Calculated properties

TaTl3S4 in I-43m
functional: B3LYP
calculated energy gap: 3.62 eV
measured: band gap 2.6 eV

holmium orthophosphate (HoPO4) in I41/amd
functional: PBE0
remark: 4f levels left out
calculated energy gap: 8.81 eV

cubic scandium(III) oxide
functional: PBE+D3
calculated energy gap: 3.90 eV
measured: band gap 6.0 eV (cubic)

V6BaO11 in P63/mmc
functional: DFT-HSE06
calculated energy gap: 1.74 eV

InBiBa2Se5 in Cmc21, structure relaxed with r2SCAN+rVV10
functional: G0W0@HSE06
calculated energy gap: 2.22 eV
measured: band gap 1.4 eV

NaGe3P3 in Pmc21
functional: MS2
calculated energy gap: 1.55 eV
measured: band gap 2.06 eV (powder, diffuse reflectance)

Li6Rb5B11O22 in C2, using the r²SCAN-relaxed structure
functional: DD-r2SCANH with spin-orbit coupling
calculated energy gap: 8.59 eV

InCsTe2 in C2/c
functional: LAK
calculated energy gap: 1.85 eV
measured: InCsTe2 (I4/mcm): band gap 2.16 eV

β-carborundum
functional: HSE06+D3
calculated energy gap: 2.21 eV
measured: band gap 2.3 eV (β, sphalerite, 298 K)

CuSr2O2Br2 in I4/mmm
functional: revPBE
remark: it relaxed far from the starting structure
calculated energy gap: 0.00 eV

fluorite calcium difluoride
functional: r2SCAN+D3
calculated energy gap: 8.10 eV
measured: band gap 12.11 eV (fluorite, 298 K)

pyrite-type nickel disulphide, using the r²SCAN-relaxed structure
functional: G0W0@r2SCAN with spin-orbit coupling
calculated energy gap: 1.03 eV
measured: band gap 0.5 eV (cubic pyrite, optical spectroscopy)

rhombohedral Sb2Te3 in R-3m, on the r2SCAN+rVV10 structure
functional: G0W0@HSE06
calculated energy gap: 0.50 eV
measured: band gap 0.3 eV (rhombohedral)

wurtzite cadmium(II) sulfide in P63mc, structure relaxed with r2SCAN+rVV10
functional: G0W0@PBE
calculated energy gap: 2.22 eV
measured: band gap 2.5 eV (wurtzite)

B-type samarium(III) oxide
functional: rev-vdW-DF2
remark: 4f levels left out
calculated energy gap: 3.77 eV
measured: Sm2O3 (B-form, C2/m): optical gap 5.04 eV (film, 298 K, UV absorption edge)

Na3As-type trisodium antimonide, structure relaxed with r2SCAN+rVV10
functional: G0W0@r2SCAN, plus r2SCAN's shift by spin-orbit coupling
calculated energy gap: 1.32 eV
measured: band gap 1.1 eV (α)

orthorhombic lithium copper vanadate
functional: r2SCANh
calculated energy gap: 2.52 eV
measured: optical gap 2.15 eV (single crystal, along b, ellipsometry on cooling)

Pb3B3O10N in Pnma, using the r²SCAN-relaxed structure
functional: an optimally tuned hybrid with spin-orbit coupling
calculated energy gap: 5.43 eV

B2 thallous bromide, structure relaxed with r2SCAN+rVV10
functional: G0W0@HSE06
calculated energy gap: 3.39 eV
measured: band gap 2.66 eV (indirect)

wurtzite-stannite Cu2CdGeS4 in Pmn21, on the r2SCAN structure
functional: HSE06 with spin-orbit coupling
calculated energy gap: 1.67 eV
measured: band gap 2.05 eV (orthorhombic wurtzite-like, quoted from earlier experiment)

rock-salt sodium fluoride, using the r²SCAN-relaxed structure
functional: CAM-B3LYP
calculated energy gap: 11.83 eV
measured: band gap 11.5 eV (approximate value)

half-Heusler yttrium platinum antimonide, using the r²SCAN-relaxed structure
functional: LC-ωPBE
calculated energy gap: 4.47 eV
measured: band gap 0.16 eV (high-temperature resistivity)

Bi3O4Cl in C2/c
functional: HSEsol
calculated energy gap: 3.58 eV
measured: band gap 3.16 eV (powder, optical absorption edge)

YSAG (yttrium scandium aluminium garnet), using the r²SCAN-relaxed structure
functional: G0W0@r2SCAN
calculated energy gap: 7.04 eV
measured: band gap 6.0 eV (garnet, 298 K)